Computed values

At the HSE06+D3 level, BaTeS (P2<sub>1</sub>/m) shows a volume of 33.2 Å³/atom. According to SOGGA11, MoWS<sub>3</sub> (Pm) has a volume of 16.1 Å³/atom. According to r2SCAN+rVV10, NiCuS<sub>4</sub> (C2/c) has a volume of 17.3 Å³/atom. At the r²SCAN level, Mg<sub>2</sub>V<sub>3</sub>O<sub>8</sub> (C2/m) shows a volume of 10.3 Å³/atom. At the LDA level, Cs<sub>2</sub>K<sub>2</sub>ZnBiSb (R3m) shows a volume of 43.3 Å³/atom. At the GGA-PBEsol level, Co3AgAl4 (Im-3m) shows a volume of 12.4 Å³/atom. At the GGA-PBEsol level, FrRbK<sub>2</sub>Br<sub>4</sub> (P2/m) shows a volume of 39.9 Å³/atom. At the r²SCAN level, SrMg5Ni2 (C2/m) shows a volume of 21.6 Å³/atom. According to MACE-MPA-0 (machine-learned potential), Cu<sub>2</sub>O (Cmcm) has a volume of 13.8 Å³/atom. Experiment gives Cu2O (Pn-3m) a volume of 12.97 Å³/atom (diffraction). At the GGA-PBEsol level, Mn<sub>2</sub>Fe<sub>3</sub>Ge<sub>3</sub> (R-3m) (remark: doubtful) shows a volume of 11.3 Å³/atom. According to r2SCANh, LiAgScAlSe<sub>4</sub> (I-4) has a volume of 25.3 Å³/atom. According to PET-OMAD-S (machine-learned potential), GaSiO<sub>3</sub> (P-31m) has a volume of 11.5 Å³/atom. At the r2SCAN+rVV10 level, Sc4IrCoNi2 (R-3m) shows a volume of 15.5 Å³/atom. At the PET-MAD-S 1.6 (machine-learned potential) level, ordered NbPd<sub>2</sub>In<sub>0.5</sub>Ga<sub>0.5</sub> (Pmmm) shows a volume of 16.1 Å³/atom. At the r²SCAN level, AgSbF<sub>6</sub> (Fm-3m) shows a volume of 19.9 Å³/atom. Experiment gives AgSbF6 (Ia-3) a volume of 14.93 Å³/atom (diffraction). According to GGA-PBEsol, HfCo<sub>4</sub>Ga<sub>3</sub> (P4/mmm) has a volume of 12.3 Å³/atom. At the MACE-MPA-0 (machine-learned potential) level, BaIrSbO6 (P312) shows a volume of 16.2 Å³/atom. At the GGA-PBEsol level, ordered Zn<sub>0.125</sub>Cd<sub>0.375</sub>Hg<sub>0.5</sub>Te (Cm) shows a volume of 33.7 Å³/atom. According to Stillinger-Weber (force field), ZnCdHg2S3Se (Pm) has a volume of 24.4 Å³/atom. At the r²SCAN level, beta-AgGaO<sub>2</sub> shows a volume of 13.6 Å³/atom. Experiment gives AgGaO2 (Pna21) a volume of 13.59 Å³/atom (293 K, diffraction). According to HSE, K2NiF4-type Ca<sub>2</sub>SiO<sub>4</sub> has a volume of 10.6 Å³/atom. Experiment gives Ca2SiO4 (P21/c) a volume of 12.32 Å³/atom (diffraction). According to GGA-PBEsol, Sn<sub>6</sub>S<sub>2</sub>SeTe<sub>3</sub> (C2/m) has a volume of 27.6 Å³/atom. At the GGA-PBEsol level, Cs<sub>2</sub>PdH<sub>2</sub> (I4/mmm) shows a volume of 25.5 Å³/atom. At the HSEsol level, SrMg<sub>6</sub>Zn<sub>4</sub> (P-6m2) shows a volume of 21.2 Å³/atom. According to GGA-PBEsol, AgGaSeSO8 (Cm) has a volume of 13.0 Å³/atom. According to MACE-MPA-0 (machine-learned potential), TaNi4P2 (P42/mnm) has a volume of 11.9 Å³/atom. At the MACE-MPA-0 (machine-learned potential) level, ordered Hf<sub>0.75</sub>Zr<sub>1.25</sub>Au<sub>2</sub>In (Amm2) shows a volume of 20.7 Å³/atom. At the GGA-PBEsol level, Hf<sub>2</sub>WSi<sub>2</sub> (P4/mbm) shows a volume of 16.3 Å³/atom. At the GGA-PBEsol level, CsCl-type LaIn (Pm-3m) shows a volume of 29.5 Å³/atom. According to r2SCAN+D3(BJ)-ATM, BaPd<sub>2</sub>InGe (P4/nmm) has a volume of 22.4 Å³/atom. At the GGA-PBEsol level, V<sub>8</sub>N (P4<sub>2</sub>/mnm) shows a volume of 12.1 Å³/atom. According to GGA-PBEsol, Mg<sub>2</sub>Pd<sub>2</sub>Ag<sub>9</sub>Au<sub>3</sub> (Amm2) has a volume of 16.4 Å³/atom.